Computed values

formula  symmetry  system  method  remark  result  observed
LiZrCu₄  F4̄3m, No. 216  -  BLYP  without LO-TO splitting  maximum zone-center phonon frequency (no LO-TO splitting) 331 cm-1  -
Ta₂W₂CN₃  Pmm2, No. 25  -  MACE-MPA-0 (machine-learned potential)  -  cell volume per atom 10.5 A^3/atom  -
Y2S2Se  Immm  +2.25% shear strain between [010] and [100]  LDA  -  calculated energy band gap 1.63 eV  -
Hf2SnSTe5  Cm  -  PBEsol  -  density of states N(E) averaged over approximately E_F ± 0.4 eV 0.545 states/eV per atom  -
In  R3̄m, No. 166  -  vdW-DF-C09  -  density of states N(E) averaged over approximately E_F ± 0.2 eV 0.523 states/eV per atom; Drude plasma energy ħω_p averaged over directions 9.427 eV; Drude ħω_p (ab-plane component) 9.162 eV; c-axis Drude plasma frequency 9.934 eV; direction-averaged ρλ 7.972 10⁻¹⁶ Ω m²; basal-plane ρλ 8.329 10⁻¹⁶ Ω m²  In (I4/mmm): plasma energy 10.9 eV (unrestricted Drude plus two-Lorentz fit)
ZrNbMo₂N₄  Pmm2, No. 25  -  PET-OMat-S (machine-learned potential)  without LO-TO splitting  maximum zone-center phonon frequency (no LO-TO splitting) 613 cm-1  -
SiGeO4  I41md  -  r2SCAN+rVV10  -  formation energy from the elements -2.41 eV atom⁻¹  -
CdHfN₂  R3̄m, No. 166  +1.6% biaxial strain in the (0001) plane  r2SCAN  -  E(ε) − E(0) 8.917 meV/atom; mean in-plane stress σ_∥ (positive = tensile) 6.893 GPa  -
Co2RhNi3Mg6  Immm  -1% biaxial strain in the (001) plane  r2SCAN  without LO-TO splitting  maximum zone-center phonon frequency (no LO-TO splitting) 357 cm-1  -
ZrCu2Ga  Fm-3m  -1.5% uniaxial strain along [111]  HISS+SOC  -  density of states N(E) averaged over approximately E_F ± 0.2 eV 0.224 states/eV per atom; Fermi velocity averaged over the Fermi surface 9.812 10⁵ m/s; E(ε) − E(0) 1.965 meV/atom; uniaxial stress (tension positive) -2.988 GPa  -
TaNi₆In  P6̄m2, No. 187  -  SCAN+rVV10  -  cell volume per atom 12.0 A^3/atom  -
In₂Al₂GaSb₄As  Imm2, No. 44  -  SevenNet-l3i5 (machine-learned potential)  -  VRH shear modulus G 17.09 GPa; VRH Young's modulus 45.35 GPa; Poisson's ratio (Voigt–Reuss–Hill average) 0.327; estimated Vickers hardness (empirical correlation) 2.581 GPa; longitudinal wave velocity of the polycrystalline aggregate 3.692 km s⁻¹; isotropic aggregate V_S 1.874 km s⁻¹  -
CdGaAlSeS₂Te  P1, No. 1  -  HISS  -  elastic Debye temperature θ_D 255.0 K  -
Al₅As₃O₃  Pmm2, No. 25  -  SOGGA  -  lowest optical-branch frequency at the BZ center (negative for an imaginary mode) 61.81 cm-1  -
Mg₄Cu₃In  P4/mmm, No. 123  -  vdW-DF-C09  -  cell volume per atom 16.7 A^3/atom  -
YAlTe₃  P2₁/m, No. 11  -  PBEsol  doubtful  orientationally averaged electronic relative permittivity ε_r,∞ 7.826; n_avg (long-wavelength limit, mean over directions) 2.798  -
Zn₄TeSe₃  Cm, No. 8  -  PBEsol  -  direction-averaged hole mass m_h (harmonic mean) 0.333 m_e; VRH shear modulus G 9.41 GPa; VRH Young's modulus 25.44 GPa; maximum phonon frequency at Γ (simulation cell) 250.3 cm-1; mixing enthalpy with respect to I4/m ZnSe and I4/m ZnTe 11.69 meV/atom; Poisson's ratio (Voigt–Reuss–Hill average) 0.351  -
KSbTe2  R-3m  -  r2SCAN  without LO-TO splitting  maximum zone-center phonon frequency (no LO-TO splitting) 155 cm-1  -
In₅N₂As₂Sb  R3m, No. 160  -  PBEsol  -  formation energy from the elements 0.17 eV atom⁻¹  -
In2Ga3As3Sb2  R3m  -  HSE06  -  cell volume per atom 27.6 A^3/atom  -
Ti₃Rh₅  P4/mmm, No. 123  -  r2SCAN  -  density of states N(E) averaged over approximately E_F ± 0.2 eV 0.810 states/eV per atom  -
Li₂NaTa₃O₉  P3̄m1, No. 164  -  HISS+SOC  -  CBM effective mass 0.44 m_e  -
Ge₃Sn₆C  R3m, No. 160  -  r2SCAN+SOC  -  formation energy from the elements 0.36 eV atom⁻¹  -
Ta₃Ir₅  Amm2, No. 38  at 6 GPa  r2SCAN  -  cell length a 4.509 Å; b lattice parameter 5.574 Å; length of lattice vector c 9.608 Å; ρ 20.68 g/cm^3; mean distance to the closest neighbouring atom 2.704 Å; shortest Ir nearest-neighbour distance 2.693 Å  -